{"formula": "monoclinic AgBi2Se3Cl", "sg": "P2_1/m", "xc": "DFT (r2SCAN)", "computed maximum gap around the Fermi energy [eV]": 0.764, "computed energy gap between occupied and unoccupied states [eV]": 0.764}
{"formula": "tetragonal Ca2NiN2", "sg": "I4/mmm", "xc": "r²SCAN+rVV10", "computed maximum gap around the Fermi energy [eV]": 0.905, "computed energy gap between occupied and unoccupied states [eV]": 0.905}
{"formula": "orthorhombic MgCu2SiS4", "sg": "Pmn2_1", "case": "Re_{Cu}, 1 of 8 replaced", "xc": "MS2", "computed maximum gap around the Fermi energy [eV]": 0.288, "computed energy gap between occupied and unoccupied states [eV]": 0.288, "experimental value": "undoped MgCu2SiS4 (orthorhombic, Pmn21): band gap = 3.2 eV"}
{"formula": "beta-MgMoO4", "sg": "C2/m", "case": "Ag substituting for Mo (site 1 of 2), 1 in 4", "xc": "hybrid DFT (HSE06)", "computed maximum gap around the Fermi energy [eV]": 1.591, "computed energy gap between occupied and unoccupied states [eV]": 1.591, "M_tot per cell [μB]": 3, "highest spin magnetic moment among all atomic sites [μB]": 0.841, "experimental value": "MgMoO4 (C2/m): optical gap = 4.97 eV (the energy at which the edge's Urbach tails converge, from 100 to 500 K, by optical absorption, on a single crystal)"}
{"formula": "orthorhombic Ca2Bi2O7", "sg": "Imma", "xc": "hybrid DFT (HSE06)", "computed maximum gap around the Fermi energy [eV]": 2.033, "computed energy gap between occupied and unoccupied states [eV]": 2.033}
{"formula": "trigonal silver aluminum sulfide", "sg": "P3m1", "case": "Sb_{Ag}, 1 of 9 replaced", "xc": "hybrid DFT (HSE06)", "computed maximum gap around the Fermi energy [eV]": 0.834, "computed energy gap between occupied and unoccupied states [eV]": 0.665, "M_tot per cell [μB]": 2, "highest spin magnetic moment among all atomic sites [μB]": 0.753, "experimental value": "undoped AgAlS2 (chalcopyrite, I-42d): band gap = 3.13 eV"}
{"formula": "In5GaP3As3", "sg": "Pm", "case": "neutral In vacancy (site 4 of 5), 24-atom cell", "xc": "DFT (r2SCAN)", "computed maximum gap around the Fermi energy [eV]": 0.481, "computed energy gap between occupied and unoccupied states [eV]": 0.000}
{"formula": "tetragonal In3GaP2As2", "sg": "P-4m2", "case": "Pb_{In} (site 3 of 3), 1 of 12 replaced", "xc": "DD-r²SCANH", "computed maximum gap around the Fermi energy [eV]": 0.341, "computed energy gap between occupied and unoccupied states [eV]": 0.000}
{"formula": "rhombohedral LiFeO3", "sg": "R-3", "case": "Mn_{Fe}, 1 of 8 replaced", "xc": "DFT (PBEsol)", "computed maximum gap around the Fermi energy [eV]": 0.452, "computed energy gap between occupied and unoccupied states [eV]": 0.000}
{"formula": "cubic Cs2NaLuAt6", "sg": "Fm-3m", "xc": "hybrid DFT (HSE06)", "computed maximum gap around the Fermi energy [eV]": 3.361, "computed energy gap between occupied and unoccupied states [eV]": 3.361}
{"formula": "tetragonal Be4SeTe3", "sg": "P-4m2", "case": "As_{Se}, 1 of 8 replaced", "xc": "hybrid DFT (HSE06)", "computed maximum gap around the Fermi energy [eV]": 2.527, "computed energy gap between occupied and unoccupied states [eV]": 0.000}
{"formula": "monoclinic TaNbO5", "sg": "C2", "case": "F_{O} (site 1 of 6), 1 of 30 replaced", "xc": "v2-sregTM", "computed maximum gap around the Fermi energy [eV]": 2.803, "computed energy gap between occupied and unoccupied states [eV]": 0.235}
{"formula": "monoclinic Zn2SSe", "sg": "Cm", "case": "Te_{S} (site 1 of 3), 1 of 9 replaced", "xc": "hybrid DFT (HSE06)", "computed maximum gap around the Fermi energy [eV]": 2.607, "computed energy gap between occupied and unoccupied states [eV]": 2.607}
{"formula": "LiH3O2", "sg": "C2/m", "case": "neutral H vacancy (site 2 of 2), 48-atom cell", "xc": "r²SCAN+D3(BJ)", "computed maximum gap around the Fermi energy [eV]": 3.885, "computed energy gap between occupied and unoccupied states [eV]": 1.711}
{"formula": "2H-molybdenum diselenide", "case": "Ru_{Mo}, 1 of 8 replaced", "xc": "vdW-DF-cx", "remark": "doubtful: the moment doesn't fit the electron count, so bands are partly filled on this k-mesh", "computed maximum gap around the Fermi energy [eV]": 0.355, "computed energy gap between occupied and unoccupied states [eV]": 0.000, "experimental value": "undoped MoSe2 (P63/mmc): band gap = 1.09 eV (indirect, bulk)"}
{"formula": "monoclinic Sb4O5Cl2", "sg": "P2_1/c", "case": "F_{Cl}, 1 of 8 replaced", "xc": "r²SCAN+rVV10", "computed maximum gap around the Fermi energy [eV]": 3.062, "computed energy gap between occupied and unoccupied states [eV]": 3.062, "experimental value": "undoped Sb4O5Cl2 (P21/c): band gap = 3.4 eV (powder, UV-vis absorption edge)"}